Simulation summary

Formula  Symmetry  System  Theory  Remark  Result  expt.
TiMo2S4Se2  P-3m1  -  r2SCAN+rVV10  -  cell volume per atom 19.2 Å³/atom  -
InGaPBi  Cc  -  DFT (PBEsol)  -  cell volume per atom 27.8 Å³/atom  -
Ag2ScF5  Immm  at 1.5 GPa  r2SCAN meta-GGA  -  static relative permittivity 8.8  -
Rb2NaInI4  P2/m  +1.5% biaxial strain in the (100) plane  DFT (PBEsol)  without LO-TO splitting  highest Γ-point phonon frequency 113 cm⁻¹  -
Ga$_{2}$HfIn$_{3}$Pd$_{6}$  #65  -  DFT-LDA  doubtful: it includes the strain energy of another functional's geometry  alloy formation enthalpy from the P4/mmm parent compounds Pd$_{2}$InHf and Pd$_{2}$InGa -21.81 meV atom⁻¹  -
CoCuAl2  P4/mmm  -  OFR2  -  D(E) averaged from about 0.2 eV below to about 0.2 eV above E$_{F}$ 0.395 states/eV per atom; mean magnitude of the group velocity on the Fermi surface 5.505 10⁵ m/s; spin polarisation in the vicinity of the Fermi level -22.93 %; maximum local spin moment 0.627 Bohr magnetons  -
LaCu2Ge2  I4/mmm  -  HSE06 hybrid DFT  -  calculated energy band gap 0.00 eV  -
ordered Ge$_{0.3}$Si$_{0.7}$  #44  using the Sn$_{3}$Si$_{7}$ cell parameters  DFT (PBEsol)  without LO-TO splitting  highest Γ-point phonon frequency 431 cm⁻¹  Ge0.3Si0.7 (alloy, Fd-3m): highest zone-centre phonon = 499 cm⁻¹ (film, Raman)
Ta4Pt  Fmmm  -  DFT (PBEsol)  -  D(E) averaged from about 0.4 eV below to about 0.4 eV above E$_{F}$ 0.996 states/eV per atom; frequency of the highest optical mode at Γ in the computed cell 192.0 cm⁻¹  -
NiRhMo  #194  -  DFT (PBEsol)  without LO-TO splitting  highest Γ-point phonon frequency 250 cm⁻¹  -
ordered Hf$_{0.5}$Zr$_{0.5}$O$_{2}$  #88  -  PET-OMAD-S (machine-learned potential)  -  bulk modulus B$_{0}$ 182 GPa  -
TiHfSi  #189  -  PBEsol+DMFT  -  calculated energy band gap 0.00 eV  -
Fr$_{2}$AsCl$_{5}$  #107  -  DFT (PBEsol)  -  elastic-constant Debye temperature T$_{D}$ 114.5 K  -
SrI$_{2}$  #189  -  DD-RSH-CAM+SOC  -  calculated min. direct gap 4.576 eV  -
Ga$_{2}$CuLiSe$_{4}$  #121  -  BLYP  -  electron effective mass m* 0.12 mₑ  -
S  #63  pressurized to 8 GPa  HSE06+D3  -  cell volume per atom 18.6 Å³/atom  S (Fddd) at ambient pressure: volume = 25.52 Å³/atom (diffraction)
AgSr$_{2}$P  #166  -  TM  -  cell volume per atom 32.0 Å³/atom  -
ordered CdSi$_{0.5}$Ge$_{0.5}$P$_{0.5}$Sb$_{0.5}$As  #1  -  SevenNet-l3i5 (machine-learned potential)  -  isotropic aggregate V$_{S}$ 1.859 km/s; elastic-constant Debye temperature T$_{D}$ 209.3 K  -
RbNa$_{2}$PS$_{4}$  #121  -  r2SCAN meta-GGA  -  hole effective mass m$_{h}$* harmonically averaged over directions 1.647 mₑ  -
RbFeSe2  C2/c  +1.6% biaxial strain in the (010) plane  DFT (PBEsol)  -  calculated energy band gap 0.31 eV  -
SnTi$_{3}$  #221  (001) plane strained biaxially by +1.6%, remaining dimensions unchanged  r2SCAN+SOC  -  D(E) averaged from about 0.2 eV below to about 0.2 eV above E$_{F}$ 1.292 states/eV per atom; mean magnitude of the group velocity on the Fermi surface 2.053 10⁵ m/s; strain energy per atom 6.950 meV atom⁻¹; average of the two in-plane principal stresses (tension taken as positive) 3.791 GPa  -
Pt$_{2}$Mo  #71  (100) plane strained biaxially by +1.6%, remaining dimensions unchanged  PET-OMat-S (machine-learned potential)  -  lowest zone-centre optic mode frequency (negative when imaginary) 91.94 cm⁻¹  -
Ba4Pd4Te3Se  Imm2  +2% biaxial strain in the (010) plane  DFT (PBEsol)  -  lowest zone-centre optic mode frequency (negative when imaginary) 50.69 cm⁻¹  -
CaCsBr$_{2}$Cl  #65  -  HSE06 hybrid DFT  -  calculated energy band gap 5.91 eV  -